DFT results

Crystal	Space group	System	experiment	Theory	Remark	Result
InAl2NAs2	I-4m2	+1% biaxial strain in the (001) plane	-	DFT (r2SCAN)	-	lattice constant a 3.862 Å; lattice constant c 15.48 Å; density 4.785 g/cm³; mean distance to the nearest neighbour 2.265 Å; shortest distance from In to its first shell of neighbours 2.563 Å; longest distance from In to its first shell of neighbours 2.563 Å
C11b PdTi2	-	(001) in-plane biaxial strain of +1.5%	-	DFT (PBEsol)	-	strain normal to the (001) plane -1.780 %
hexagonal Rb3Sb	P63/mmc	-	-	DFT (PBEsol)	-	bulk modulus 11 GPa
Al2RuLi	No. 225	-	-	DFT (PBEsol)	-	elastic constant C44 106.7 GPa; Poisson's ratio (Hill average) 0.287; longitudinal speed of sound in a polycrystal 6.587 km/s; transverse speed of sound in a polycrystal 3.598 km/s; elastic Debye temperature 503.4 K
cubic K2SiF6	-	-	optical gap = 9.6 eV (powder, 7.3 K, exciton peak in synchrotron VUV luminescence excitation spectrum)	DFT (PBEsol)	-	calculated smallest direct gap 7.464 eV
WGeC2	No. 160	-	-	MACE-MPA-0 (machine-learned potential)	-	energy of formation 0.47 eV per atom
rock-salt NaBr	Fm-3m	at 2 GPa	NaBr (Fm-3m): highest zone-centre phonon = 135 cm⁻¹ (film, far-infrared transmission)	PET-OMAD-S (machine-learned potential)	without LO-TO splitting	top optical phonon 163 cm⁻¹
cubic CdSe	No. 216	ε = -2.4% along [001], all other strain components zero	unstrained CdSe (zincblende, F-43m): band gap = 1.7 eV (300 K)	PW91	-	calculated band gap 0.48 eV
B1 MgO	-	pressure: 3 GPa	MgO (Fm-3m) at ambient pressure: band gap = 7.6 eV	HSEsol	-	calculated smallest direct gap 6.602 eV
CaC2-type YC2	-	pressure: 6 GPa	YC2 (I4/mmm) at ambient pressure: volume = 13.95 Å³/atom (diffraction)	DFT (PBEsol)	-	volume 12.9 Å³ per atom
AlB2N2P	No. 156	(0001) in-plane biaxial strain of -0.75%	-	DFT (PBEsol)	without LO-TO splitting	top optical phonon 1037 cm⁻¹
fluorite-type HgF2	-	uniaxial [111] strain of -0.8%	-	DFT (PBEsol)	-	energy relative to the unstrained cell -0.040 meV/atom; uniaxial stress, positive in tension -0.234 GPa
SrMg2N2	P-3m1	-0.8% biaxial strain in the (0001) plane	-	HSE06+D3(BJ)	-	calculated band gap 3.02 eV
β′-ZnCu	-	-	bulk modulus = 116.1 GPa (298 K, adiabatic, from single-crystal elastic constants, ultrasonic)	SevenNet-0 (machine-learned potential)	-	bulk modulus 116 GPa
antifluorite Li2Se	Fm-3m	-	-	DFT (PBEsol)	-	lowest optical phonon at the zone centre (negative if imaginary) 286.2 cm⁻¹; mean lattice thermal conductivity at 300 K 10.94 W/(m K); mean lattice thermal conductivity at 300 K with a single isotope of each element 11.94 W/(m K)
TiAlN2	P-4m2	-	-	MACE-MPA-0 (machine-learned potential)	-	elastic constant C44 83.31 GPa; Poisson's ratio (Hill average) 0.319; longitudinal speed of sound in a polycrystal 8.649 km/s; transverse speed of sound in a polycrystal 4.463 km/s; elastic Debye temperature 663.7 K